First-principles data

compound, symmetry, system, method, remark, result, expt.
NiTe, No. 194, in the CrTe lattice, GGA-PBEsol, -, density of states N(E) averaged over approximately E_F ± 0.2 eV 0.712 states/eV per atom; maximum atom-resolved spin moment 0.000 Bohr magnetons, -
Sc3AlGaN5, No. 44, biaxially strained by +0.75% in the (010) plane, HSE, -, computed minimum direct energy gap 2.194 eV, -
TaNbO4, No. 14, +1.5% strain applied along the [100] axis, r²SCAN, -, "density of states N(E) averaged over approximately E_F ± 0.4 eV 0.394 states/eV per atom; energy relative to the unstrained structure 1.642 meV per atom; uniaxial stress (+ tensile, − compressive) 3.056 GPa", -
NaCl-type SnSe, -, -, MACE-MPA-0 (machine-learned potential), doubtful: it includes the strain energy of another functional's geometry, E_f -0.44 eV/atom, "SnSe (Pnma): formation enthalpy -94.1 kJ/mol, or -0.488 eV/atom (298 K)"
HgBe4Te5, No. 119, -, GGA-PBEsol, -, average volume per atom 24.3 Å³/atom, -
InAl2As2Sb, No. 156, -, LDA, -, C44 27.70 GPa; Hill-averaged Poisson ratio 0.280; empirically estimated Vickers hardness 4.693 GPa; longitudinal sound speed in the polycrystalline material 4.650 km/s; isotropic aggregate V_S 2.571 km/s; Debye temperature from elastic constants 288.2 K, -
K2AgBiSb2, No. 115, -, GGA-PBEsol, -, a 4.905 angstrom; unit-cell parameter c 8.235 angstrom; mass per unit volume 5.352 g/cm^3; mean NN distance 3.231 angstrom, -
wurtzite GaP, No. 186, biaxially strained by +1.5% in the (0001) plane, HSE06@PBE, -, computed minimum direct energy gap 1.755 eV, "GaP (P63mc): band gap 2.19 eV (nanostructure, film, 10 K, photoluminescence excitation)"